DFT results

compound & symmetry & system & theory & result & expt. \\
\hline
uranium dialuminide & P6$_3$/mmc & - & r²SCAN & formation energy from the elements -0.28 eV/atom & UAl2 (Fd-3m): formation enthalpy = -92.45 kJ/mol (298 K, adiabatic calorimetry) \\
Na$_5$Sr$_2$Sb$_3$ & I4/mmm & - & DD-r2SCANH with spin-orbit coupling & lowest direct band-to-band transition energy minus band gap in DD-r2SCANH 0.00 eV & - \\
CaZn2N2 & P-3m1 & ion: Zn, by: vacancy, directions: 1 & r2SCAN (on a learned potential's structures, which DFT didn't relax again where its forces were small, with any size correction from that potential's own relaxations) & Zn vacancy migration barrier 0.13 eV & - \\
spinel cadmium thioaluminate & - & - & HSE06 & calculated E$_g$^dir 3.54 eV & CdAl2S4 (I-4): band gap = 3.82 eV (single crystal, 295 K, transmittance and reflectance) \\